## HgZnSTe (#25), -0.8% (001) biaxial strain
PET-OMat-S+D3(BJ) (machine-learned potential) results
remark: without LO-TO splitting
highest Γ-point phonon frequency: 250 cm-1

## SnSe2, sheet, +1.2% uniaxial strain in its plane, at right angles to a shortest lattice vector
PET-OMat-S (machine-learned potential) results
remark: without LO-TO splitting
highest Γ-point phonon frequency: 248 cm-1

## KLiS2 (#194)
SevenNet-0 (machine-learned potential) results
remark: without LO-TO splitting
highest Γ-point phonon frequency: 492 cm-1

## 2H-silver
GFN1-xTB (tight binding) results
remark: without LO-TO splitting
highest Γ-point phonon frequency: 163 cm-1

## wurtzite gallium arsenide, uniaxially strained by +1.2% along [0001]
GGA-PBEsol results
remark: without LO-TO splitting
highest Γ-point phonon frequency: 263 cm-1
expt.: GaAs (P63mc): highest zone-centre phonon = 267 cm⁻¹ (nanostructure, Raman scattering at room temperature)

## niobium phosphide (#187)
GGA-PBE results
remark: without LO-TO splitting
highest Γ-point phonon frequency: 359 cm-1
expt.: NbP (I41md): highest zone-centre phonon = 391 cm⁻¹ (single crystal, Raman at room temperature)

## Ta3Si3CGe5 (#156)
PET-OMat-S (machine-learned potential) results
remark: without LO-TO splitting
highest Γ-point phonon frequency: 526 cm-1

## Si3Ge3N8 (C2)
PET-MAD-S 1.6 (machine-learned potential) results
remark: without LO-TO splitting
highest Γ-point phonon frequency: 929 cm-1

## Rh3Cu3Ni2 (#166)
SevenNet-l3i5 (machine-learned potential) results
remark: without LO-TO splitting
highest Γ-point phonon frequency: 209 cm-1

## MgCdSTe (#156)
PW91 results
remark: without LO-TO splitting
highest Γ-point phonon frequency: 333 cm-1

## InGaPSb (Pmm2), -2.4% biaxial strain in the (100) plane
SevenNet-l3i5+D3(BJ) (machine-learned potential) results
remark: without LO-TO splitting
highest Γ-point phonon frequency: 332 cm-1

## rock salt indium arsenide (#225)
MACE-MPA-0 (machine-learned potential) results
remark: without LO-TO splitting
highest Γ-point phonon frequency: 94 cm-1
expt.: InAs (F-43m): highest zone-centre phonon = 215 cm⁻¹ (polycrystal, far-infrared reflectivity)

## Cu2InGaO4 (#164), -2.4% (0001) biaxial strain
MACE-MPA-0+D3(BJ) (machine-learned potential) results
remark: without LO-TO splitting
highest Γ-point phonon frequency: 683 cm-1

## alpha-NiS (P63/mmc), -1% biaxial strain in the (0001) plane
RPBE results
remark: without LO-TO splitting
highest Γ-point phonon frequency: 284 cm-1
expt.: unstrained NiS (R3m): highest zone-centre phonon = 370 cm⁻¹ (Raman)

## Mg5CuO6 (#10)
MACE-MPA-0 (machine-learned potential) results
remark: without LO-TO splitting
highest Γ-point phonon frequency: 567 cm-1

## 2H beta-gallium selenide, 1.5 GPa
LDA results
remark: without LO-TO splitting
highest Γ-point phonon frequency: 324 cm-1
expt.: GaSe (hexagonal layered (beta), P63/mmc) at ambient pressure: highest zone-centre phonon = 306.4 cm⁻¹ (single crystal, Raman scattering)